Simulation summary

Q: What does vdW-DF3-opt2 give for CaBiTe3 in C2/m?
A: The formation energy is -0.58 eV/atom.

Q: What does DFT-r2SCAN give for MgSeTe4Zn4 in R3m (remark: without LO-TO splitting)?
A: The highest zone-center phonon frequency is 295 cm-1.

Q: What does HSEsol give for MnRh in Pm-3m (+2.4% biaxial strain in the (110) plane)?
A: The volume is 14.4 Å³/atom.
Experimentally, unstrained MnRh (Pm-3m) has a volume of 14.10 Å³/atom (diffraction).

Q: What does DFT (LDA) give for h-O3W in P6/mmm?
A: The volume is 14.7 Å³/atom.
Measurements on O3W (P6/mmm) find a volume of 14.99 Å³/atom (diffraction).

Q: What does DFT-r2SCAN give for Y3Rh2Ag in P4/mmm (-1.5% biaxial strain in the (001) plane) (remark: without LO-TO splitting)?
A: The highest zone-center phonon frequency is 186 cm-1.

Q: What does TM give for AlCaNbO6Sr in F-43m?
A: The mean electron effective mass is 0.87 m_e.

Q: What does DFT-PBEsol give for Al3As5GaSc in Imm2 (remark: doubtful)?
A: The mean electronic relative permittivity is 10.56 and the long-wavelength refractive index (mean over directions) is 3.250.

Task: estimate the HISS result for MgS in P4_2/mnm (at the lattice parameters of MgSe).
Answer: calculated smallest direct gap 4.346 eV

Q: What does PET-OMAD-S (machine-learned potential) give for BeHg3Te4 in I-42m?
A: The volume is 30.8 Å³/atom.

Q: What does DFT-r2SCAN give for CsF3Li2 in Immm (at the lattice parameters of RbLi2F3)?
A: The lowest optical phonon at the zone centre (negative if imaginary) is 129.9 cm⁻¹, the mean electronic relative permittivity is 2.394 and the long-wavelength refractive index (mean over directions) is 1.547.

Task: estimate the DFT-PBEsol result for C4Mo2SiTa in P3m1.
Answer: formation energy 0.23 eV/atom

Q: What does DFT-PBEsol give for CoMn8 in I4/mmm (on the lattice of CoNi8)?
A: The mean distance to the nearest neighbour is 2.425 Å and the mean distance from the Mn site to its 12 nearest neighbours is 2.451 Å.

Task: estimate the MS-B86bl result for α-Sn in Fd-3m (at 0.5 GPa).
Answer: volume 35.3 Å³/atom
In experiments on Sn (Fd-3m) at ambient pressure, the volume is 34.19 Å³/atom (diffraction).

Task: estimate the DFT-r2SCAN result for C4Ge2Si5Zr in P3m1.
Answer: density 4.132 g/cm³, mean distance to the nearest neighbour 1.981 Å, lattice constant a 3.316 Å, lattice constant c 17.93 Å and mean distance from the Zr site to its 3 nearest neighbours 2.133 Å

Q: What does DFT (LDA) give for rock-salt NbC in Fm-3m (+1.5% uniaxial strain along [111])?
A: The density of states within about 0.2 eV of the Fermi level is 0.367 states/eV per atom, the mean Fermi velocity is 7.974 10⁵ m/s, the energy relative to the unstrained cell is 3.353 meV/atom and the uniaxial stress, positive in tension is 6.677 GPa.

Task: estimate the PET-OMAD-S (machine-learned potential) result for AgBiF4 in P4/mmm.
Answer: elastic constant C44 14.10 GPa, Poisson's ratio (Hill average) 0.364, longitudinal speed of sound in a polycrystal 3.893 km/s, transverse speed of sound in a polycrystal 1.802 km/s and elastic Debye temperature 244.7 K